HISS gives monoclinic Ag2Mn3Cu [Pm, monoclinic] a calculated VBM–CBM gap of 0.00 eV.

DFT-HSE06 gives MgHgZn3S5 [Imm2] a calculated VBM–CBM gap of 2.46 eV.

DFT (LDA) gives MoCu12 [Im-3] a calculated VBM–CBM gap of 0.00 eV.

DSH predicts that PbTiTeO6 [P-6c2] has a calculated VBM–CBM gap of 3.81 eV.

DFT-PBEsol predicts that MgZn3O4 [Pmc21] (+1.5% shear strain between [010] and [001]) has a calculated VBM–CBM gap of 1.21 eV. In experiments on Mg0.25Zn0.75O (alloy, wurtzite, P63mc), the band gap is 3.8 eV (film, 300 K, optical absorption).

DFT-HSE06 predicts that tetragonal Al3PtCo4 [P4mm, tetragonal] has a calculated VBM–CBM gap of 0.00 eV.

DFT-r2SCAN gives monoclinic Sc3S4 [C2/m, monoclinic] ((010) plane strained biaxially by -1.5%) a calculated VBM–CBM gap of 0.00 eV.

B1WC predicts that trigonal Al6Te2Se3S [P3m1, trigonal] has a calculated VBM–CBM gap of 1.68 eV.

DFT-HSE06 gives rhombohedral Zn2Be2MgS5 [R3m, rhombohedral] ((10-10) plane strained biaxially by -1%) a calculated VBM–CBM gap of 3.87 eV.

evGW0@r2SCAN predicts that triclinic CoGe2F6 [P-1, triclinic] (in the CrGe2F6 lattice) has a calculated VBM–CBM gap of 6.29 eV.

DFT-r2SCAN predicts that tetragonal Pd5Ir4 [I4/mmm, tetragonal] has a calculated VBM–CBM gap of 0.00 eV.

DFT-r2SCAN gives Nb2WO8 [Cm] a calculated VBM–CBM gap of 0.00 eV.